With r²SCAN+rVV10, we obtain for Li2CdI4 (space group I-42m) a bulk elastic modulus of 14 GPa.
With r²SCAN+U, we obtain for TiV3O8 (space group P1) a r2SCAN+U BTE phonon MFP at 50% thermal conductivity accumulation at 300 K of 37.8 nm and a 4-phonon to total scattering rate ratio τ_4ph⁻¹/τ_tot⁻¹ for heat-carrying modes (phonon BTE, r2SCAN+U, 300 K) of 3.9 %.
Calculations on monoclinic LaAsO3 (space group #11) (carriers: holes) with HSE06 with spin-orbit coupling where it matters, averaged at 300 K, over all directions yield a HSE06 mean hole effective mass m_h* of 1.28 m_e.
Calculations on Ca3SnTe4 (space group P4/mmm) (temperature: 300) with hybrid DFT (HSE06) yield a lattice contribution to the thermal conductivity at 300 K, maximum over all directions (Boltzmann transport, HSE06) of 2.59 W m⁻¹ K⁻¹, an isotopically pure mean κ_L at 300 K (HSE06, BTE) of 2.18 W m⁻¹ K⁻¹, a four-phonon scattering fraction for heat-carrying phonons at 300 K (BTE, HSE06) of 26.1 %, a phonon MFP at 50% of cumulative κ_L at 300 K from the HSE06 Boltzmann transport equation of 7.0 nm, an a-axis lattice thermal conductivity at 300 K (BTE, HSE06) of 2.59 W m⁻¹ K⁻¹ and a κ_L along b at 300 K (BTE, HSE06) of 2.59 W m⁻¹ K⁻¹.
With DFT (r2SCAN), we obtain for the (001) face of orthorhombic Ru2YSiC (space group #63) a surface formation energy of 2.24 J m-2.
As measured, Sr2PbO4 (Pbam) has an optical gap of 1.75 eV (roughly, at room temperature, by diffuse reflectance, on a powder). Calculations on orthorhombic strontium orthoplumbate (space group #55) with hybrid DFT (HSE06) yield a calculated E_gap of 2.63 eV.
Calculations on cubic NiRe3Ti4 (space group #229) with DFT (r2SCAN) yield a shear modulus μ of 89 GPa and a modulus of elasticity of 234 GPa.
Calculations on chalcopyrite lithium gallium telluride (space group #122) with r²SCAN+rVV10, harmonic yield an RMS displacement of Te along one axis at 298 K (r2SCAN+rVV10) of 0.1289 Å.
With r²SCAN's bands fitted to HSE06's (with spin-orbit coupling), we obtain for monoclinic TiCu2Se3 (space group #12) (temperature: 600, bands: hse06, doping: 19) a HSE06+SOC band gap of the bands used (negative for band overlap) of 0.76 eV.
With HSE06 with spin-orbit coupling where it matters, at 300 K, we obtain for tetragonal SnCdTl2S4 (space group #121) a conduction-band DOS effective mass from HSE06 of 0.46 m_e.
Calculations on the (110) face of tetragonal Y5TlTe4 (space group #87) with DFT (r2SCAN) yield a surface formation energy of 0.60 J m-2.
Calculations on monoclinic niobium(III) oxide (space group #15) with DFT (r2SCAN) yield an intrinsic (phonon-limited) resistivity along the easy transport direction at 300 K of 33.59 micro-ohm cm.
Calculations on tetragonal WTi2B2 (space group #127) with DFT (r2SCAN) yield an intrinsic (phonon-limited) resistivity along the easy transport direction at 300 K of 7.74 micro-ohm cm.
Calculations on the (103) surface of HoRh2Ge2 (space group I4/mmm) with DFT (r2SCAN) yield a surface formation energy of 1.32 J m-2.
With HSE06, of the electrons alone, at long wavelengths, we obtain for Ag2Zn2Mo3O12 (space group P1) a n_max − n_min of 0.056 and a refr. index of 1.892.
Calculations on B4C (space group Cm) with DFT (r2SCAN) yield a total magnetic moment per atom of 0.00 μB/atom.
With r²SCAN+rVV10, we obtain for the (10-1) face of monoclinic In3Se2S2 (space group #12) an electron work function of 4.62 eV.
Calculations on Y4N2S3 (space group C2/m) with DFT (r2SCAN) yield a D_calc of 4.17 g/cc, an energy above the lowest-energy combination of other phases of -22 meV/atom and an E_coh per atom of 6.12 eV per atom.
Calculations on MnP-type NiSi (space group Pnma) (wavelength: 555, thickness: 10) with DFT-PBEsol yield a b* value of 6, a CIELAB chroma C*_ab of 6, a flat-surface solar absorptance of 46 %, a daylight transmittance at a film thickness of 10 nm of 21.4 %, a spectral bandwidth of optical hyperbolicity of 0.00 eV and a reflectivity difference ΔR between polarisations at λ = 555 nm of 3 points.
Calculations on orthorhombic PtPb2O6 (space group #58) with DFT (r2SCAN) yield a V/N of 12.9 Å3/atom.
With r²SCAN+rVV10, we obtain for orthorhombic LiSi2N3 (space group #36) a D_calc of 3.02 g/cc, an energy above the lowest-energy combination of other phases of -110 meV/atom and an E_coh per atom of 5.65 eV per atom.
With r²SCAN+rVV10, we obtain for rhombohedral Y2GeAs (space group #166) a bulk elastic modulus of 76 GPa.
Calculations on orthorhombic GdLiO2 (space group #62) with hybrid DFT (HSE06) yield a calculated E_g (direct) of 5.98 eV.
With DFT (r2SCAN), we obtain for triclinic MoYN2 (space group #2) a high-frequency dielectric constant ε_∞ (r2SCAN) of 20.81.